compound  space group  system  theory  remark  result  measured
In3GaSbAs3  Pm  -1.5% biaxial strain in the (001) plane  WC  -  average volume per atom 27.7 Å3/atom  -
cubic SrTiO3  Pm-3m  +1% biaxial strain in the (110) plane  GGA-PBE  -  computed smallest valence-to-conduction band gap at the same k-point 2.080 eV  unstrained SrTiO3 (perovskite, Pm-3m): smallest direct gap = 3.75 eV (ellipsometry)
beta-GaN  -  -  GGA-PBE  -  average high-frequency dielectric constant 6.189; long-wavelength refractive index n_∞ averaged over polarisation directions 2.488; extraordinary minus ordinary refractive index 0.000  electronic permittivity = 5.35 (zinc blende, single crystal, 300 K), refractive index = 2.3 (zinc blende, infrared)
AuCuCl2  R3m  at 1.5 GPa  GGA-PBE  -  a-axis length 3.652 Å; c lattice constant 22.13 Å; D_calc 6.457 g cm⁻³; nearest-neighbor distance averaged over all atoms 2.284 Å; average Au-site bond length (4 nearest neighbors) 2.640 Å  -
GeBiGaSe4  I-4m2  on the lattice of GeBiSbSe4  optB88-vdW  doubtful  density of states within about 0.2 eV of the Fermi energy 0.271 states/eV per atom  -
ordered MgI1.25Br0.75  -  two-dimensional (2D) nanosheet, +3% biaxial strain in its plane  GGA-PBE  -  nearest-neighbor distance averaged over all atoms 2.843 Å; distance between the outermost atomic planes 3.381 Å; minimum distance from Mg to its nearest neighbors 2.748 Å; longest Mg bond length in the first coordination shell 2.975 Å  -
IrAgCu  Imm2  at 3 GPa  GGA-PBEsol  -  density of states within about 0.2 eV of the Fermi energy 0.723 states/eV per atom; mean Fermi velocity ⟨v_F⟩ 4.593 10⁵ m/s  -
WSSe  P-3m1  -1.2% uniaxial strain along [1-100]  PBE0  -  computed E_g 1.93 eV  WSSe (P3m1): optical gap = 1.9 eV (film, 1 layer, 0 K, photoluminescence)
NaAlSi  P4/nmm  +1.5% biaxial strain in the (001) plane  PET-OMat-S (machine-learned potential)  without LO-TO splitting  highest Γ-point phonon frequency 368 cm-1  -
SiGa  F-43m  -  PET-OMat-S (machine-learned potential)  -  average volume per atom 22.9 Å3/atom  -
LaSnAlTiO6  F-43m  -2.4% uniaxial strain along [001]  GGA-PBEsol  -  average volume per atom 11.2 Å3/atom  -
MgZnO2  P3m1  +3% biaxial strain in the (0001) plane, other dimensions held  vdW-DF-C09  -  strain energy E_s 19.75 meV per atom; mean in-plane normal stress in the tension-positive convention 8.213 GPa  -